First-principles data

[GGA-PBE] Ti4Fe2As3 (space group Amm2): magnetization M = 0.00 Bohr magnetons per atom
[r2SCAN+U+rVV10] monoclinic chromic chloride (remark: the magnetic order is undecided): magnetization M = 0.75 Bohr magnetons per atom; vs measured: CrCl3 (rhombohedral low-temperature phase, R-3): saturation moment per atom = 0.75 μB (in a saturating field, 2 K, magnetization)
[r2SCAN+U] Cu2NiTiO4 (space group P2/m): magnetization M = 0.00 Bohr magnetons per atom
[HSE] LiCuNbBr7 (space group P1): computed smallest valence-to-conduction band separation at the same k-point = 1.34 eV
[HSE] HfAuGa (space group F-43m): computed band gap = 0.82 eV
[r²SCAN] LiCa2Ge (space group Fm-3m): atomic volume = 24.5 A^3/atom
[PET-MAD corrected by r2SCAN, by heating in classical dynamics] Sr2LaTa3O11 (space group Immm): temperature of the first symmetry change of the time-averaged structure in molecular dynamics with a DFT-corrected potential = 112 K
[r²SCAN] Ba2CrRuO6 (space group P-3m1): magnetization M = 0.00 Bohr magnetons per atom
[r²SCAN] Pa2OsSe (space group R-3m): magnetization M = 0.00 Bohr magnetons per atom
[r2SCAN+rVV10] CsCuO (space group Cmcm): density = 4.67 g/cm3, energy relative to competing phases = -48 meV per atom, cohesive energy per atom = 3.68 eV/atom
[HSE] Rb3AuSn4 (space group Pmmn): computed band gap = 0.95 eV
[GGA-PBE] V5Pd (space group F-43m): magnetization M = 0.29 Bohr magnetons per atom
[r2SCAN+U] Mn2FeO6 (space group P1): heat of formation = -1.62 eV/atom
[GGA-PBE] β-caesium chromium triiodide: density = 4.45 g/cm3, cohesive energy per atom = 2.57 eV/atom
[r²SCAN] LaGdF6 (space group P-6m2) (remark: the magnetic order is undecided): magnetization M = 0.88 Bohr magnetons per atom
[GGA-PBE] TmIr2 (space group Fd-3m) (remark: 4f moments left out): magnetization M = 0.00 Bohr magnetons per atom; vs measured: saturation moment per atom = 0.973 μB (cubic Laves)
[GGA-PBE] Os8IrCu (space group R3m): density = 20.85 g/cm3, cohesive energy per atom = 7.78 eV/atom, N(E_F) = 0.74 per eV per atom
[GGA-PBE] Li2ReN3 (space group Imm2): atomic volume = 12.4 A^3/atom
[HSE] Lu3BiO6 (space group R-3): computed band gap = 3.78 eV
[r2SCAN+U] Cs2LaCl6 (space group Fm-3m): atomic volume = 34.5 A^3/atom
[r²SCAN] Sc6MnBi2 (space group P-62m): atomic volume = 23.8 A^3/atom
[r²SCAN] Mn2OIBr (space group I4mm): computed smallest valence-to-conduction band separation at the same k-point = 1.99 eV
[r2SCANh] HfZr2O6 (space group Immm): atomic volume = 10.8 A^3/atom
[r²SCAN] SrZn2P2 (space group P-3m1): ε_inf = 9.52, lowest optical phonon frequency ω_opt(Γ) = 86 1/cm, highest optical phonon frequency for q → 0 including the nonanalytic term = 321 1/cm
[r2SCAN+rVV10 fit to orders, mean field] Na2Mn2OSe2 (space group I4/mmm), transition: Néel: mean-field T_N from exchange constants fitted to magnetic orderings = 414 K
[r²SCAN] Lu2MgSn2 (space group I4/mmm): density = 7.81 g/cm3, energy relative to competing phases = 85 meV per atom, cohesive energy per atom = 3.90 eV/atom, N(E_F) = 0.48 per eV per atom
[r²SCAN] LiBa2Ca3 (space group P63/mmc): density = 2.27 g/cm3, cohesive energy per atom = 1.95 eV/atom
[HSE] TlBi2O4Br (space group P4/mmm): computed band gap = 2.22 eV
[r2SCAN+U] Sr2YUO6 (space group P21/c): computed band gap = 2.70 eV
[DD-r2SCANH with spin-orbit coupling] RbSnF3 (space group R3m): bandgap difference (lowest direct − fundamental, DD-r2SCANH) = 0.00 eV
[r²SCAN] 10H-zinc monosulfide (space group P63mc): density = 4.13 g/cm3, energy relative to competing phases = -599 meV per atom, cohesive energy per atom = 3.19 eV/atom; vs measured: ZnS (hexagonal, P63mc): density = 4.087 g/cm³ (298 K); ZnS (phase not stated): cohesive energy = 3.18 eV per atom (heats of formation)
[r²SCAN] HgCr2Se3S (space group Imm2): magnetization M = 0.86 Bohr magnetons per atom